Computed values

LaNiGa2 (space group Cmmm), at 12 GPa | PET-OMAD-S (machine-learned potential) | average volume per atom: 17.1 Å3/atom
SnCSe4 (space group #5), external pressure of 7.5 GPa | PET-MAD-S 1.6 (machine-learned potential) | average volume per atom: 20.4 Å3/atom
SnWO5 (space group #107) | LDA | average volume per atom: 18.5 Å3/atom
SiGe (space group P63/mmc) | GFN1-xTB (tight binding) | average volume per atom: 18.6 Å3/atom
CsTlCl3 (cesium thallium trichloride) (space group #225) | r2SCAN | average volume per atom: 34.8 Å3/atom
GaAl3N4 (space group Cm), +0.5% biaxial strain in the (001) plane | PBEsol | average volume per atom: 10.8 Å3/atom
BaTiO3 (space group Amm2), -0.75% biaxial strain in the (010) plane | PET-OMat-S+D3(BJ) (machine-learned potential) | average volume per atom: 13.0 Å3/atom; vs expt.: unstrained BaTiO3 (Amm2): volume 12.87 Å³/atom (diffraction)
SnSeN2S (space group I-4m2), -1% uniaxial strain along [110] | WC | average volume per atom: 16.1 Å3/atom
Zr2NbN3 (space group #71), -1.2% biaxial strain parallel to (001) | PET-MAD-S 1.6 (machine-learned potential) | average volume per atom: 11.6 Å3/atom
CsSrBr3 (cesium strontium bromide) (space group #1) | PBE | average volume per atom: 43.8 Å3/atom
NiB (space group P63/mmc), +3% biaxial strain in the (0001) plane | r2SCAN | average volume per atom: 8.6 Å3/atom; vs expt.: unstrained NiB (Cmcm): volume 8.02 Å³/atom (diffraction)
Heusler Ni2MnSn (space group Fm-3m) | PBEsol | average volume per atom: 13.2 Å3/atom; vs expt.: volume 13.91 Å³/atom (diffraction)